Calculations on rhombohedral CdMgS2 (R3m) with PBE+D4 yield a computed E_gap of 1.95 eV.
With HSE06, we obtain for tetragonal HfO8Ti3 (P-4m2) a computed E_gap of 3.49 eV.
When HfO2 (amorphous) is measured, the band gap is 5.7 eV (electron energy loss spectroscopy). With LDA, we obtain for tetragonal HfO2 a computed E_gap of 4.49 eV.
Calculations on rhombohedral GeIr8Si7 (R3) with LDA yield a computed E_gap of 0.00 eV.
Calculations on SnGeO4 (Pmn21) with PW91 yield a computed E_gap of 0.80 eV.
With PBEsol, we obtain for a sheet of PbSe a computed E_gap of 1.14 eV.
With revPBE, we obtain for Mg3ZnO4 (P4/mmm) a computed E_gap of 2.92 eV.
With HSE06, we obtain for trigonal HfSSe3Zr (P3m1) a computed E_gap of 0.92 eV.
With HSE06, we obtain for rhombohedral MnSe3Sn (R3) ([0001] axis strained uniaxially by -2%) a computed E_gap of 0.00 eV.
Calculations on BaCaSn2O6 (P4/mmm) with PBEsol yield a computed E_gap of 1.17 eV.
When NbO4Sc (monoclinic wolframite-type, P2/c) at ambient pressure is measured, the band gap is 4.8 eV (powder, UV-vis diffuse reflectance). Calculations on tetragonal NbO4Sc (P-4m2) (15 GPa) with GLLB-SC yield a computed E_gap of 3.98 eV.
With PBEsol, we obtain for cubic Cu2TaTi (Fm-3m) a computed E_gap of 0.00 eV.
Calculations on Mg2GeSiO6 (R3) with RPBE yield a computed E_gap of 4.53 eV.
In the lab, NaSbTe2 (alloy, Fm-3m) shows a band gap of 0.47 eV. Calculations on trigonal NaSbTe2 (P3m1) with HSE06@PBE yield a computed E_gap of 0.68 eV.
With WC, we obtain for NaMoO2 (R-3m) a computed E_gap of 0.00 eV.
With PBE, we obtain for GeSi3O8 (Cmmm) a computed E_gap of 3.94 eV.
With r²SCAN, we obtain for tetragonal O6Sr2TaTi (P4/mmm) (applied [110]–[001] shear of +1.5%) a computed E_gap of 0.00 eV.
With r²SCAN, we obtain for orthorhombic Mn2O5Sr2 (Pbam) (ferromagnetic) a computed E_gap of 0.16 eV.
Calculations on hexagonal C7PbSi4 (P-6) with PBE+D3 yield a computed E_gap of 0.23 eV.
With PBE, we obtain for NaLiTaNbO6 (R3) (+3.6% biaxial strain in the (0001) plane) a computed E_gap of 3.03 eV.
With optB88-vdW, we obtain for Hf3TiN4 (R-3m) (+1% biaxial strain in the (0001) plane) a computed E_gap of 0.00 eV.
Calculations on rhombohedral BInN2 (R3m) with HSE06@PBE yield a computed E_gap of 1.81 eV.
With HSE03, we obtain for tetragonal InN3ScY (I4mm) a computed E_gap of 1.52 eV.
With PBEsol, we obtain for cubic CdGa4O8Zn (F-43m) (-4.5% (001) biaxial strain, out-of-plane dimension fixed) a computed E_gap of 2.47 eV.